1T-hafnium diselenide [P-3m1, trigonal], +0.8% uniaxial strain along [11-20] by GW (G₀W₀@PBE) -> calculated bandgap 0.89 eV; vs measured: unstrained HfSe2 (P-3m1): band gap 1.13 eV
AlGa3N4 [P-43m, cubic], +2% biaxial strain in the (001) plane by GW (G₀W₀@PBE) -> calculated bandgap 3.37 eV; vs measured: Al0.25Ga0.75N (alloy): optical gap 4.2 eV (film, nanostructure, 10 K, approximate absorption edge, waveguide layer in GaN quantum dot heterostructure, photoluminescence excitation)
Hf3Ru2 [P63/m, hexagonal] by PBE -> calculated bandgap 0.00 eV
rubidium antimonide [P63/mmc, hexagonal], on the lattice of K3Sb by HSE06@PBE -> calculated bandgap 0.80 eV; vs measured: Rb3Sb (cubic): band gap 1.0 eV (p-type)
AlGaN2 [P4/mmm], +0.5% uniaxial strain along [110] by PBE+D3 -> calculated bandgap 0.92 eV
Ga2In2Se3Te [P3m1, trigonal], +1.5% shear strain between [1-100] and [0001] by rev-vdW-DF2 -> calculated bandgap 0.00 eV
As3In4P [R3m, rhombohedral] by LAK -> calculated bandgap 0.78 eV
cubic perovskite STO, -4.5% biaxial strain in the (001) plane by GW (G₀W₀@PBE) -> calculated bandgap 3.24 eV; vs measured: unstrained SrTiO3 (perovskite, Pm-3m): band gap 3.1 eV (indirect)
chalcopyrite copper aluminum diselenide [I-42d, tetragonal], -1.5% biaxial strain in the (001) plane by PBEsol -> calculated bandgap 1.03 eV; vs measured: unstrained CuAlSe2 (I-42d): band gap 2.67 eV (295 K)
polar orthorhombic zirconium dioxide by PBEsol -> calculated bandgap 3.76 eV; vs measured: ZrO2 (phase not stated): band gap 5.8 eV (indirect)
MgO2Zn [P3m1, trigonal] by PBEsol -> calculated bandgap 1.69 eV; vs measured: MgO2Zn (alloy, P63mc): band gap 4.5 eV (film)
Al3InN4 [P-43m] by HSE06 -> calculated bandgap 3.61 eV
GeSiO4 [Cmmm], +0.5% uniaxial strain along [100] by GLLB-SC -> calculated bandgap 4.90 eV
Ge6TiVW [P2, monoclinic], +2.4% uniaxial strain along [010], other dimensions held by PBE -> calculated bandgap 0.00 eV
Ga4N3As [Pmm2], +0.75% shear strain between [010] and [100] by PBE -> calculated bandgap 0.00 eV
Li8OS3 [Pm-3m, cubic] by PBE0@PBE -> calculated bandgap 4.74 eV
Ga2O4Pb [Cc, monoclinic] by PBE0@PBE -> calculated bandgap 5.49 eV
Al3As2Sb [P3m1], -0.5% biaxial strain in the (0001) plane by PBE0@PBE -> calculated bandgap 1.76 eV
AgCo2Cu2 [R-3m, rhombohedral] by PBEsol -> calculated bandgap 0.00 eV
scandium monotelluride [P63/mmc, hexagonal], +3% uniaxial strain along [11-20], other dimensions held by PBEsol -> calculated bandgap 0.00 eV
SiO2 [P1], -2.4% biaxial strain in the (001) plane by PBE -> calculated bandgap 6.46 eV; vs measured: unstrained SiO2 (phase not stated): band gap 9.0 eV (indirect)
alpha-quartz beryllium fluoride [P3121, trigonal], +1.5% biaxial strain in the (0001) plane by WC -> calculated bandgap 8.39 eV
Mo2S3Se [P3m1, trigonal], +1.2% uniaxial strain along [1-100] by HSE06@PBE -> calculated bandgap 1.15 eV; vs measured: Mo2S3Se (alloy, P63/mmc): optical gap 1.79 eV (1 layer, photoluminescence)
MgZnSc4O8 [F-43m], on the lattice of MgZnIn4O8 by PBEsol -> calculated bandgap 3.32 eV